Computed values

crystal  symmetry  method  result  lab value
Zn4PtNi3  I4/mmm, No. 139  r²SCAN  cell volume per atom 12.3 Å³/atom  -
ZnSc3B5  Cmcm, No. 63  GGA-PBEsol  volumetric mass density 4.32 g/cm^3; energy above the lowest-energy combination of other phases 45 meV atom⁻¹; N(EF) 0.29 per eV per atom  -
In2ThO4  P4/mmm  r²SCAN  enthalpy of formation -2.61 eV atom⁻¹  -
Cs8Te  I4/m, No. 87  r²SCAN  optical transmission window width above the lowest-energy plasmon 2.76 eV; hyperbolic window width ΔE 0.00 eV; CIELAB chroma C*ab 42; color coordinate L* 37; a* value 33; b* component in CIE L*a*b* color space 25  -
Nb3LiO8  P2_1/c, No. 14  r2SCANh  calculated minimum vertical gap between the valence and conduction bands 4.53 eV; calculated E_gap with SO coupling 4.48 eV; volumetric mass density 5.03 g/cm^3; energy above the lowest-energy combination of other phases -14 meV atom⁻¹  band gap 3.71 eV (powder, diffuse reflectance)
Ta2BiLaCa4O12  P2_1, No. 4  r²SCAN  cell volume per atom 13.6 Å³/atom  -
OF2  Imm2, No. 44  r2SCAN+rVV10  volumetric mass density 2.14 g/cm^3; energy above the lowest-energy combination of other phases 90 meV atom⁻¹; E_coh per atom 1.52 eV atom⁻¹  -
bixbyite In2O3  Ia-3, No. 206  r2SCANh, of the electrons alone, at long wavelengths  optical birefringence 0.000; refraction index 2.014  refractive index 2.093 (at 589.3 nm, minimum-deviation prism)